Simulation summary

Q: What does DFT (r2SCAN) give for ordered FrBa0.5Sr0.5F3 (Fm-3m) (-1% biaxial strain in the (111) plane)?
A: The lowest zone-centre optic mode frequency (negative when imaginary) is -67.05 cm-1.

Task: estimate the PET-OMAD-S (machine-learned potential) result for In7NP6 (I-4m2).
Answer: bulk elastic modulus 72 GPa

Task: estimate the MACE-MPA-0 (machine-learned potential) result for ordered Mg0.4Cd0.6S0.8Se0.2 (R3m).
Answer: lowest zone-centre optic mode frequency (negative when imaginary) 25.58 cm-1

Q: What does hybrid DFT (HSE06) give for ZrZnSn2 (P4/mmm) (on the lattice of ZrZnAl2)?
A: The computed bandgap is 0.00 eV.

Task: estimate the DFT-PBEsol result for ordered In0.5Al0.5S (C2/c).
Answer: volume 23.3 Å3/atom

Task: estimate the PET-OMat-S (machine-learned potential) result for Mg2Hg4Se5Te (P3m1) (remark: without LO-TO splitting).
Answer: ω_max(Γ) 266 cm-1

Task: estimate the DFT-PBEsol result for ordered RuGe0.2Si0.8 (P4/mmm).
Answer: room-temperature resistivity 5.0 μΩ-cm

Q: What does DFT-PBEsol give for TlNbO4 (Pnc2) (on the lattice of InNbO4)?
A: The lowest zone-centre optic mode frequency (negative when imaginary) is 80.28 cm-1, the relative permittivity εr (electronic contribution, averaged over directions) is 6.298 and the n_avg (long-wavelength limit, mean over directions) is 2.510.

Q: What does DFT (LDA) give for PbSi7C2Ge6 (Imm2) (+0.8% uniaxial strain along [001])?
A: The density of states N(E) averaged over approximately EF ± 0.4 eV is 0.217 states/eV per atom.

Task: estimate the PET-MAD-S 1.6+D3(BJ) (machine-learned potential) result for ordered BeBr1.5I0.5 (Cm).
Answer: formation energy -1.21 eV per atom

Q: What does PET-OMAD-S (machine-learned potential) give for TaHfMo2P4 (Pmm2)?
A: The volume is 15.3 Å3/atom.

Task: estimate the PET-OMat-S (machine-learned potential) result for zinc-blende InP.
Answer: volume 26.5 Å3/atom
In the lab, it shows a volume of 25.41 Å³/atom (diffraction).

Q: What does r2SCAN+rVV10 give for GeBi2SeTe3 (R3m) (+1.2% biaxial strain in the (11-20) plane)?
A: The volume is 31.8 Å3/atom.

Task: estimate the hybrid DFT (HSE06) result for Hf4Al3 (P6/mmm).
Answer: density of states N(E) averaged over approximately EF ± 0.2 eV 0.271 states/eV per atom

Task: estimate the PET-MAD-S 1.6+D3(BJ) (machine-learned potential) result for Cd5HgSe2Te4 (C2).
Answer: formation energy -0.53 eV per atom

Q: What does r2SCAN+SOC give for KGdTe2 (R-3m) (+1.6% uniaxial strain along [0001])?
A: The largest single-site spin moment (m_max) is 6.782 μ_B and the highest atom-resolved orbital moment mL in absolute value is 0.009 μ_B.